Simulation summary

Calculations on tetragonal Sc2Ni2GeTe (P-4m2, tetragonal) with r2SCAN yield a formation enthalpy of -0.88 eV per atom.

Calculations on SbB2O4F (P1) with r2SCANh yield a formation enthalpy of -2.24 eV per atom.

With r2SCAN, we obtain for NaBeN (Cmce) a formation enthalpy of -0.75 eV per atom.

With r2SCAN, we obtain for GdAg3 (I4/mmm) a formation enthalpy of -0.16 eV per atom.

With r2SCAN, we obtain for rhombohedral GaNbMoO7 (R3, rhombohedral) a formation enthalpy of -2.33 eV per atom.

With r2SCAN, we obtain for tetragonal Gd3Nb2N6 (I4/mmm, tetragonal) a formation enthalpy of -1.49 eV per atom.

With r2SCAN, we obtain for trigonal NaRa2OsO6 (P-3m1, trigonal) a formation enthalpy of -2.12 eV per atom.

With PBE, we obtain for Cs3PtI (R-3) a formation enthalpy of -0.63 eV per atom.

Calculations on tetragonal CdGaAlS4 (I-4, tetragonal) with HSEsol yield a formation enthalpy of -0.97 eV per atom.

Calculations on ScIr2In (Fm-3m) with r2SCAN yield a formation enthalpy of -0.73 eV per atom.

With r2SCAN, we obtain for hexagonal KMgVO4 (P6_3, hexagonal) a formation enthalpy of -2.67 eV per atom.

Calculations on cubic CsAu2As (Fd-3m, cubic) with r2SCAN yield a formation enthalpy of -0.36 eV per atom.

With r2SCAN, we obtain for rhombohedral Sr2ZnF6 (R-3, rhombohedral) a formation enthalpy of -3.58 eV per atom.

Calculations on cubic LaRh4Sn12 (Im-3, cubic) with LDA yield a formation enthalpy of -0.36 eV per atom.

Calculations on rhombohedral PBr3 (R-3, rhombohedral) with r2SCAN+D4 yield a formation enthalpy of -0.39 eV per atom.

With r2SCAN+D4, we obtain for Sb2TeSe2 (R-3m) a formation enthalpy of -0.19 eV per atom.

Calculations on LiZr2Sb3 (P-4m2) with r2SCAN yield a formation enthalpy of -0.63 eV per atom.

Calculations on roquesite (CuInS2) with r2SCANh yield a formation enthalpy of -0.69 eV per atom. When it is measured, the formation enthalpy is -222 kJ/mol (give or take 0.034, from 902 to 1,110 K, by Knudsen-cell mass spectrometry).

Calculations on spinel CoMn2O4 with r2SCAN+U+rVV10 yield a formation enthalpy of -1.83 eV per atom.

With PBE, we obtain for BiAsO4 (I41/amd) a formation enthalpy of -1.28 eV per atom. In experiments on BiAsO4 (phase not stated), the formation enthalpy is -795.21 kJ/mol, or -1.3736 eV/atom (298.15 K).

Calculations on paraelectric hexagonal YMnO3 (P63/mmc) with r2SCAN yield a formation enthalpy of -3.01 eV per atom.

With r2SCAN+rVV10, we obtain for orthorhombic KOsWO6 (Imma, orthorhombic) a formation enthalpy of -1.88 eV per atom.

With r2SCAN, we obtain for tetragonal Mn6Fe3NiGa2 (I-4m2, tetragonal) a formation enthalpy of -0.10 eV per atom.

Calculations on hexagonal ZrCuGa (P6_3mc, hexagonal) with PBE yield a formation enthalpy of -0.47 eV per atom.